CoNiO2 in No. 166, ε_[0001] = +1.5%, uniaxial; GGA-PBE; magnetization M: 0.25 μB/atom
Fe3Co2Pt in P4/mmm; GGA-PBE; formation energy per atom: -0.09 eV/atom
Li2MgPbGe2 in R3m; GGA-PBE; cell volume per atom: 22.6 Å3/atom
ordered Nb0.8Ta0.2N in No. 187, ε_[0001] = +2%, uniaxial; GGA-PBE; D(E) averaged from about 0.2 eV below to about 0.2 eV above EF: 0.081 states/eV per atom
YP in F-43m; DFT-LDA (remark: doubtful: it includes the strain energy of another functional's geometry); E − E_rocksalt: 678.1 meV atom⁻¹
Ca3V2O5F2 in No. 139; PBE+U; formation energy per atom: -3.14 eV/atom
La2HfN2S2 in No. 187; DFT-LDA; computed electronic band gap: 0.00 eV
Sn5OS4 in No. 139; MACE-MPA-0 (machine-learned potential); cell volume per atom: 23.8 Å3/atom
TiSiO4 in No. 65; GGA-PBEsol (remark: doubtful); orientationally averaged electronic relative permittivity εr,∞: 5.739; directionally averaged long-wavelength refractive index: 2.396
MgCuO2 in No. 156, 38% unlike-species pairs, P3m1 ordering; DFT-LDA; computed electronic band gap: 0.00 eV
Pb4SSeTe2 in No. 160, ε_biax = +3% in the (0001) plane; GFN1-xTB (tight binding); cell volume per atom: 27.5 Å3/atom
TiNbAl6 in No. 12, ε_biax = -2.4% in the (100) plane; GGA-PBEsol; length of lattice vector a: 9.432 Å; unit-cell parameter b: 3.726 Å; lattice parameter c: 7.460 Å; mass per unit volume: 4.175 g/cm³; mean NN distance: 2.631 Å; shortest bond length from Al to its first coordination sphere: 2.619 Å
hexagonal ZnSe; MACE-MPA-0+D3(BJ) (machine-learned potential); elastic constant C44: 22.85 GPa; polycrystalline Poisson's ratio ν (Hill average): 0.326; aggregate compressional wave velocity VP: 4.405 km/s; S-wave velocity of the polycrystalline material: 2.236 km/s; Debye temperature derived from elastic moduli: 262.7 K; vs experiment: ZnSe (F-43m): longitudinal speed of sound 4.37 km/s, transverse speed of sound 2.46 km/s, Debye temperature 270 K (calorimetric, T to 0 limit, from fit to heat capacity data); ZnSe (sphalerite, F-43m): Poisson's ratio 0.28 (CVD material)
γ-Si3N4; DFT-LDA; polycrystalline Poisson's ratio ν (Hill average): 0.167; empirically estimated Vickers hardness: 40.49 GPa; aggregate compressional wave velocity VP: 12.79 km/s; S-wave velocity of the polycrystalline material: 8.091 km/s; Debye temperature derived from elastic moduli: 1318 K; vs experiment: Poisson's ratio 0.28 (γ, 298 K), Vickers hardness 35 GPa, longitudinal speed of sound 12.55 km/s (cubic spinel (gamma), ceramic, Brillouin scattering), transverse speed of sound 7.84 km/s (cubic spinel (gamma), ceramic, Brillouin scattering); Si3N4 (phase not stated): Debye temperature 1150 K
Na2TiWO6 in P4/mmm; PET-MAD-S 1.6 (machine-learned potential) (remark: without LO-TO splitting); highest-frequency Γ mode without LO–TO splitting: 837 cm^-1
AgAu2In in No. 216; PBE+D3(BJ); D(E) averaged from about 0.2 eV below to about 0.2 eV above EF: 0.270 states/eV per atom; average Fermi velocity: 13.19 10⁵ m/s